Computed values

Within r2SCAN, tetragonal Fr$_2$ZnH$_4$ (I4/mmm) is found to have a density of 6.252 g/cm³, a mean distance to the nearest neighbour of 2.193 Å, a lattice constant a of 4.307 Å, a lattice constant c of 14.76 Å and a mean distance from the Zn site to its 6 nearest neighbours of 1.995 Å. Within TPSSh, tetragonal ordered Sc$_{0.5}$In$_{0.5}$N (P4/nmm) ((001) in-plane biaxial strain of -1.5%) is found to have a theoretical smallest direct gap of 1.323 eV. Within PBEsol, CsVI3 (P63/mmc) (remark: not the ground state) is found to have a largest spin moment on one atom of 2.699 μB. As measured, it has an ordered moment of 1.64 μB (CsNiCl3 type, for V, neutron diffraction). Within r2SCAN, orthorhombic CuSi (Immm) is found to have a lowest optical phonon at the zone centre (negative if imaginary) of 87.26 cm⁻¹. Within PBEsol, monoclinic Sr$_2$ZrPbO$_6$ (P2$_1$/c) is found to have a shear modulus (Hill average) of 69.89 GPa, a Young's modulus (Hill average) of 179.9 GPa, a highest zone-centre vibration of the computed cell of 694.6 cm⁻¹, an energy of mixing from SrZrO3 and SrPbO3 in the Pnma structure of 1.090 meV/atom, a Poisson's ratio (Hill average) of 0.287 and a longitudinal speed of sound in a polycrystal of 5.904 km/s. Within PBEsol, triclinic Bi$_4$O$_7$ (P-1) ((001) in-plane biaxial strain of -2%) (remark: without LO-TO splitting) is found to have a highest zone-center phonon of 629 cm⁻¹. Within r2SCAN, orthorhombic dicalcium cuprate (Immm) is found to have a lattice constant a of 3.248 Å, a lattice constant b of 3.784 Å, a lattice constant c of 12.10 Å, a density of 4.281 g/cm³, a mean distance to the nearest neighbour of 2.046 Å and a shortest distance from O to its first shell of neighbours of 1.892 Å. Experiment gives Ca2CuO3 (Immm) a = 3.259, b = 3.779, c = 12.239 Å (diffraction, on the paper's own axes) and a density of 4.21 g/cm³ (single crystal, X-ray density). Within r2SCAN+SOC, trigonal PbGe$_2$ (P-3m1) (at the lattice parameters of SnGe$_2$) is found to have a density of states within about 0.2 eV of the Fermi level of 0.101 states/eV per atom.